[DFT-r2SCAN] SrO (Pm-3m): atomic volume = 14.9 Å³/atom; vs experiment: SrO (Fm-3m): volume 17.19 Å³/atom (298 K, diffraction)
[DFT-HSE06] Lu2Cr6MoN9 (R-3): calculated VBM–CBM gap = 2.03 eV